Computed values

AgNbO3 (Cmcm, orthorhombic) | HSE06@PBE | computed band gap 2.9 eV [measured: AgNbO3 (Pbcm): band gap 2.8 eV (polycrystal, UV-vis absorption)]
MnAuSb (P4/nmm, tetragonal) | LDA (remark: not the ground state) | volumetric mass density 10.76 g/cm^3 | ⟨dNN⟩ 2.606 angstrom | lattice constant a 4.609 angstrom | lattice parameter c 5.429 angstrom | mean Mn-site bond distance (CN = 10) 2.867 angstrom
Y2Re4SiGeC2 (Amm2), -1.6% biaxial strain in the (001) plane | CHGNet 0.3.0 (machine-learned potential) | average volume per atom 16 Å3/atom
Ru4Ge3C (R3), +1.5% uniaxial strain along [0001], other dimensions held | GW (G₀W₀@PBE) (remark: doubtful: the step to a band edge, which was taken from another method's bands, may not hold here) | computed band gap 0.2 eV
WTi3O8 (C222), +3% biaxial strain in the (010) plane | PBEsol | magnetic moment 0.1 μB per atom
NiTe, sheet, in-plane εxx = εyy = +2.4% | LDA | computed band gap 0.0 eV
Ir2TlGe2 (P-3m1, trigonal) | PET-OMat-S (machine-learned potential) | single-crystal elastic constant C44 31.83 GPa
CaLa2Te4 (I-42d) | PBEsol | average electron effective mass 0.41 m_0
LuYTa2O8 (P2) | MACE-MPA-0 (machine-learned potential) | E_f -3.4 eV atom⁻¹
Si7C9 (Pmm2), at 1.5 GPa | r2SCAN+rVV10 | lattice constant a 6.120 angstrom | lattice constant b 6.277 angstrom | lattice parameter c 5.328 angstrom | volumetric mass density 2.472 g/cm^3 | ⟨dNN⟩ 1.682 angstrom | minimum distance from C to its nearest neighbors 1.503 angstrom
SiGe2C (P3m1, trigonal) | vdW-DF (remark: doubtful: it relaxed to a cell whose proportions differ from the given one's by over 8%) | density of states within about 0.2 eV of the Fermi energy 0.403 states/eV per atom | average Fermi velocity 6.133 10⁵ m/s
ordered Hf0.5Zr0.5O2 (Pc, monoclinic), (001) in-plane biaxial strain of +3%, no out-of-plane cell relaxation | PET-OMat-S+D3(BJ) (machine-learned potential) | strain energy per atom 31.68 meV atom⁻¹ | mean in-plane normal stress in the tension-positive convention 13.44 GPa
ReTe2 (P-3m1) | HSE06 | computed band gap 0.0 eV
ZnTe (F-43m), +1.5% biaxial strain in the (001) plane | PBE | average volume per atom 30 Å3/atom [measured: unstrained ZnTe (F-43m): volume 28.22 Å³/atom (diffraction)]
NbCrGe (P-62m, hexagonal), +1.5% strain applied along the [0001] axis | PBEsol | lattice constant a 6.656 angstrom | lattice parameter c 3.373 angstrom | volumetric mass density 8.372 g/cm^3 | ⟨dNN⟩ 2.501 angstrom | minimum distance from Cr to its nearest neighbors 2.394 angstrom | maximum first-shell bond length around chromium 2.942 angstrom
skutterudite RhSb3 | PET-OMAD-S (machine-learned potential) | K0 89 GPa [measured: bulk modulus 95 GPa (skutterudite, powder, 298 K, Birch fit below 10 GPa, B0' fixed at 6, high-pressure XRD)]